Experimentally, MgSnN2 (alloy, Fm-3m) at ambient pressure has a band gap of 2.3 eV. Within HSE, MgSnN2 (P3m1) (at 10 GPa) is found to have a computed electronic band gap of 1.06 eV.

When unstrained Sr2NiTeO6 (C2/m) is measured, the band gap is 3.97 eV (powder, diffuse reflectance). tetragonal Sr2NiTeO6 (No. 87) (+1% uniaxial deformation along [001], cell otherwise fixed) was studied in GGA-PBE (remark: not the ground state), where its computed electronic band gap equals 0.44 eV.

monoclinic GeSi2N4 (No. 6) (at a pressure of 5 GPa) was studied in PBE+D3, where its computed electronic band gap equals 3.71 eV.

BiSbSe3 (Cc) was studied in r²SCAN (remark: doubtful: it relaxed to a cell whose proportions differ from the given one's by over 8%), where its computed electronic band gap equals 1.14 eV.

In the lab, ZrS3 (P21/m) shows an optical gap of 2.08 eV (ZrSe3 type, single crystal, indirect exciton gap, E perpendicular to b, optical absorption). monoclinic ZrS3 (zirconium sulfide) (No. 11) was studied in HSE, where its computed electronic band gap equals 1.93 eV.

Within GGA-PBEsol, orthorhombic ZrPb2O (zirconium lead oxide) (No. 65) (fixed ZrSn2O cell) is found to have a computed electronic band gap of 0.00 eV.

tetragonal Sr2HfZrO6 (strontium hafnium zirconium oxide) (No. 123) was studied in HSE06@PBE, where its computed electronic band gap equals 5.37 eV.

Within GGA-PBEsol, orthorhombic In4GaP2As3 (No. 44) (remark: doubtful: so small a gap may close between the k-points) is found to have a computed electronic band gap of 0.02 eV.

Within HSE06@PBE, monoclinic Zn4GeS6 (No. 9) (fixed Zn4SiS6 cell) is found to have a computed electronic band gap of 2.31 eV.

In the lab, AlN (P63mc) shows a band gap of 6.2 eV (2H, 300 K). 2H-AlN was studied in HSEsol, where its computed electronic band gap equals 5.36 eV.

Within r2SCAN+D3(BJ), YRh3C (Pm-3m) is found to have a computed electronic band gap of 0.00 eV.

hexagonal LaGaGe (lanthanum gallium germanide) (No. 187) was studied in LAK, where its computed electronic band gap equals 0.00 eV.

Within HSE06@PBE, rhombohedral SnGeSi4N8 (No. 160) is found to have a computed electronic band gap of 3.43 eV.

Within revPBE+D3(BJ), trigonal In4SeS3 (No. 164) (P-3m1 configuration, 0% heteroatomic pairs) is found to have a computed electronic band gap of 0.86 eV.

monoclinic Ta3NbO10 (tantalum niobium oxide) (No. 6) was studied in GGA-PBE, where its computed electronic band gap equals 2.14 eV.

Within GFN1-xTB (tight binding), rhombohedral ZrSi5N8 (No. 166) is found to have a computed electronic band gap of 1.29 eV.

A sheet of FeBr2 was studied in HSE (remark: doubtful: the run may have ended in a false, metastable or unconverged electronic or spin state), where its computed electronic band gap equals 0.00 eV.

AlB3N3P (Cm) (+2% biaxial strain in the (001) plane) was studied in HSE06@PBE, where its computed electronic band gap equals 1.87 eV.

orthorhombic Ba3ZrTi2O9 (barium zirconium titanium oxide) (No. 38) (+2% (001) biaxial strain, out-of-plane dimension fixed) was studied in HSE06+D3(BJ)-ATM, where its computed electronic band gap equals 3.65 eV.

hexagonal intermetallic GaSn (No. 194) was studied in GGA-PBE, where its computed electronic band gap equals 0.00 eV.

Experiment gives ZnMn2O4 (spinel, I41/amd) a band gap of 1.7 eV (p-type). Within MS2, orthorhombic ZnMn2O4 (zinc manganese oxide) (No. 74) ((001) in-plane biaxial strain of +1%) is found to have a computed electronic band gap of 0.28 eV.

As measured, TiSi (Pnma) has a band gap of 0 eV (metallic, no gap). TiSi (Cmmm) was studied in LDA (VWN), where its computed electronic band gap equals 0.00 eV.

α-FeSO4 (+2.4% uniaxial deformation along [100], cell otherwise fixed) was studied in HSE03, where its computed electronic band gap equals 3.51 eV.

rhombohedral HgGeO3 (No. 155) ((0001) in-plane biaxial strain of -1%) was studied in LAK (remark: doubtful: so small a gap may close between the k-points), where its computed electronic band gap equals 0.06 eV.